Simulation summary

| Compound | Space group | Case | lab value | Method | Remark | Result |
|---|---|---|---|---|---|---|
| Σ5(310) grain boundary in iridium with segregated calcium | - | - | - | VASP (PBEsol) | - | boundary energy σGB 0.123 J m-2; energy change on solute segregation -2.51 eV per solute; segregation energy ΔE_seg for the least favourably bound solute atom -2.51 eV; eGB 1.14 Å |
| Ba₂CaCrO₆ | Fm3̄m, No. 225 | - | - | r2SCAN+U | - | theoretical density 5.56 g/cm^3; E_hull (compound itself excluded from the hull) 98 meV atom⁻¹ |
| Y₂Zr₂Cu₇Al₄ | Cmm2, No. 35 | - | - | r2SCAN | - | theoretical density 6.16 g/cm^3; cohesive energy per atom 4.46 eV atom⁻¹; D(EF) 0.25 per eV per atom |
| TiC on nitride planes Al·Al·Al·Al·Al·Al·Al·Al·Al·Al·Al·Al·Al·Al on GaN at +0% strain, In in channel plane 3 | - | - | - | Our DFT code (LDA) | planes in order from the GaN | sheet density 29.0 10¹²/cm²; average potential barrier height 2.21 eV; smallest buckling amplitude among the nitride planes 0.54 Å; depth of the channel electron gas 5.41 Å; energy splitting between quantized subbands 0.986 eV |
| ZrAsP | P4/nmm | - | - | LDA | - | heat of formation -0.96 eV atom⁻¹ |
| VN electrode on 2.1-nm-thick HfO₂ and 0.7-nm-thick SiO₂ with 1 Ga and 2 Zr atoms in the capping plane plus 3 oxygen-plane and 4 contact-plane vacancies | - | - | - | Our DFT code (PBE) | - | threshold gate voltage 0.464 V; log10 of the gate leakage current density -6.15 A/cm²; channel sheet charge density 3.18 10¹²/cm²; Φm,eff 4.67 eV; work of separation 6.83 J m-2 |
| RbPb2F5 | Cccm | - | - | r2SCAN | - | calculated band gap 3.26 eV |
| YAuSi | P6₃mc, No. 186 | - | - | PBEsol | - | heat of formation -0.91 eV atom⁻¹ |
| CaB₂C₂ | I4/mcm, No. 140 | - | - | r2SCAN | - | V/N 10.6 Å3/atom |
| BaPt (110) surface | Pm3̄m, No. 221 | - | - | PBE | - | electron work function 2.95 eV |
| CaGaI₃ | Cmcm, No. 63 | - | - | r2SCAN+rVV10 | - | net spin moment 0.00 μ_B/atom |
| Sc₄Sn₃O₁₂ | P1̄, No. 2 | - | - | r2SCAN | - | V/N 11.6 Å3/atom |
| PbFCl-type yttrium oxychloride | - | - | - | r2SCAN | - | net spin moment 0.00 μ_B/atom |
| CuI–20% CuBr solid solution with 10^16 cm⁻³ Li doping, grown at 225 °C (anion share 0.7) | - | - | - | VASP (PBEsol with hybrid band edges) | - | decimal logarithm of the hole number density per cubic centimetre 18.37; thermal ionisation energy of the acceptor 0.167 eV |
| NaNbTe₂ | P6₃/mmc, No. 194 | - | - | r2SCAN+rVV10 | - | V/N 25.1 Å3/atom |
| LuIr₂Ge₂ (001) surface | I4/mmm, No. 139 | alternative termination | - | r2SCAN+rVV10 | - | electron work function 3.07 eV |
| PbTiO3 | Fd-3m | (311) surface | - | r2SCAN+rVV10 | - | surface energy 0.55 J m-2 |
| Mg4P6N12S | I-43m | - | volume 12.37 Å³/atom (diffraction) | r2SCAN | - | V/N 12.4 Å3/atom |
| ZnPoO3 | P4mm | - | - | r2SCAN+D4 | - | heat of formation -1.22 eV atom⁻¹ |
| PtBe₅ (111) surface | F4̄3m, No. 216 | - | - | r2SCAN+rVV10 | may be polar | surface energy 2.47 J m-2 |
| MoGaAl₄ | C222₁, No. 20 | - | - | r2SCAN | - | theoretical density 5.00 g/cm^3; E_hull (compound itself excluded from the hull) 20 meV atom⁻¹; cohesive energy per atom 4.04 eV atom⁻¹; D(EF) 0.17 per eV per atom |
| 10-µm-thick zinc-blende SiC drift layer with a doping concentration of 5×10¹⁵ cm⁻³ | - | - | - | Band-to-band tunnelling model with HSE06 gap and PBE momentum matrix elements | an upper limit | tunneling current density at breakdown (log10) -20 A/cm² |
| Sr2Ca3Pd2Pb | I-42m | - | - | r2SCAN | - | heat of formation -0.62 eV atom⁻¹ |
| cation-initiated GaIn₃P₄ on germanium strained by +1% | - | - | - | VASP (LAK) | positive if it keeps its carrier in the second material | valence-band discontinuity ΔEV 1.09 eV; conduction-band offset ΔEc 0.188 eV |
| SnS:Na (N_Na = 10^18.46 cm⁻³, T_growth = 250 °C, anion share = 1) | - | - | - | Our DFT code (r2SCAN) | an upper limit | log10 of the compensating charge concentration in cm⁻³ 12 |
| WSeBr | F4̄3m, No. 216 | - | - | r2SCAN | - | V/N 22.4 Å3/atom |
| Ca₆Sn₂ON (100) surface | Fm3̄m, No. 225 | - | - | r2SCAN | - | surface energy 0.93 J m-2 |
| layer of Al₃GaP₂As₂ on +0%-strained Ga₄PAs₃, starting with the cation plane | - | - | - | PBEsol | - | absolute value of the barrier strain 0.680 % |
| WB2P4 | P63mc | (0001) surface | - | r2SCAN | may be polar | surface energy 1.87 J m-2 |
| CuFe2S6 | P21/c | (100) surface | - | r2SCAN+rVV10 | - | surface energy 0.81 J m-2 |
| HfPoS | Pnma | - | - | r2SCAN | - | net spin moment 0.00 μ_B/atom |
| LaThPbAs (001) surface | P4/nmm, No. 129 | - | - | r2SCAN | on (001), nearest to Th | r2SCAN final-state (FS) energy of H₂ split into neighbouring adsorbates 0.21 eV |